DFT results

chalcopyrite zinc germanium diarsenide | revPBE+D3 | longitudinal speed of sound: 4.77 km/s | transverse speed of sound: 2.71 km/s | Debye temperature: 316 K; vs measured: transverse speed of sound = 2.73 km/s, Debye temperature = 263 K (from elastic constants)
β-brass (ZnCu) | vdW-DF2 | longitudinal speed of sound: 3.70 km/s | transverse speed of sound: 1.53 km/s | Debye temperature: 169 K; vs measured: Debye temperature = 288 K (from elastic constants, low-temperature elastic constants)
half-Heusler titanium nickel stannide | vdW-DF-cx | longitudinal speed of sound: 5.64 km/s | transverse speed of sound: 3.15 km/s | Debye temperature: 406 K; vs measured: Debye temperature = 417 K (calorimetric, low-temperature specific heat)
CuDyGe (space group P6₃mc) | r2SCAN+D4 | longitudinal speed of sound: 4.45 km/s | transverse speed of sound: 2.59 km/s | Debye temperature: 319 K
rock-salt europium(II) telluride (space group Fm-3m) | PBEsol | longitudinal speed of sound: 3.23 km/s | transverse speed of sound: 1.93 km/s | Debye temperature: 191 K; vs measured: Debye temperature = 134 K (NaCl type, 298 K, diffraction, X-ray Debye-Waller factors)
SrAuSi3 (space group I4mm) | optB86b-vdW | longitudinal speed of sound: 4.74 km/s | transverse speed of sound: 2.56 km/s | Debye temperature: 315 K; vs measured: Debye temperature = 410 K (polycrystal, calorimetric, low-temperature specific heat)
rock-salt sodium fluoride (space group Fm-3m) | PBEsol | longitudinal speed of sound: 5.69 km/s | transverse speed of sound: 3.36 km/s | Debye temperature: 477 K; vs measured: longitudinal speed of sound = 5.67 km/s (298 K), transverse speed of sound = 3.323 km/s (NaCl structure, polycrystal, derived from elastic constants and density, VRH average), Debye temperature = 492 K (NaCl structure, 298 K, from elastic constants)
bromargyrite (silver(I) bromide) | vdW-DF2 | longitudinal speed of sound: 2.85 km/s | transverse speed of sound: 1.24 km/s | Debye temperature: 138 K; vs measured: longitudinal speed of sound = 3.06 km/s (low temperature, LA phonon velocity near zone centre), Debye temperature = 144 K (298 K, calorimetric, room temperature fit)
CoLuC₂ (space group Amm2) | BEEF-vdW | longitudinal speed of sound: 5.66 km/s | transverse speed of sound: 3.23 km/s | Debye temperature: 468 K; vs measured: Debye temperature = 444 K (orthorhombic CeNiC2-type, calorimetric, low temperature specific heat)
spinel MnCr2S4 (space group Fd-3m) | r2SCAN | longitudinal speed of sound: 6.10 km/s | transverse speed of sound: 3.16 km/s | Debye temperature: 398 K
hcp thallium metal | rVV10 | longitudinal speed of sound: 1.90 km/s | transverse speed of sound: 0.757 km/s | Debye temperature: 79.1 K; vs measured: longitudinal speed of sound = 1630 m/s (hcp), transverse speed of sound = 480 m/s, Debye temperature = 78.5 K (compiled low-temperature limit)
zinc-blende indium(III) arsenide (space group F-43m) | r2SCAN+rVV10 | longitudinal speed of sound: 4.19 km/s | transverse speed of sound: 2.26 km/s | Debye temperature: 244 K; vs measured: longitudinal speed of sound = 4.28 km/s, transverse speed of sound = 2.35 km/s, Debye temperature = 247 K (zinc blende)
hexagonal close-packed rhenium | PBE | longitudinal speed of sound: 5.38 km/s | transverse speed of sound: 2.90 km/s | Debye temperature: 391 K; vs measured: longitudinal speed of sound = 5360 m/s (hcp, 293 K), transverse speed of sound = 2930 m/s, or 2.93 km/s (hcp), Debye temperature = 430 K (compiled low-temperature limit)
half-Heusler TiCoSb (space group F-43m) | PBE+D3 | longitudinal speed of sound: 5.89 km/s | transverse speed of sound: 3.29 km/s | Debye temperature: 428 K; vs measured: longitudinal speed of sound = 5.691 km/s (half-Heusler, ceramic), transverse speed of sound = 3.23 km/s (half-Heusler, ceramic), Debye temperature = 416 K (polycrystal, from elastic constants, from speeds of sound)
AlNdGe (space group I4₁md) | AM05 | longitudinal speed of sound: 5.12 km/s | transverse speed of sound: 3.08 km/s | Debye temperature: 363 K
marcasite-type RuSb2 (space group Pnnm) | r2SCAN | longitudinal speed of sound: 5.24 km/s | transverse speed of sound: 3.15 km/s | Debye temperature: 370 K; vs measured: Debye temperature = 359 K (single crystal, calorimetric, specific heat)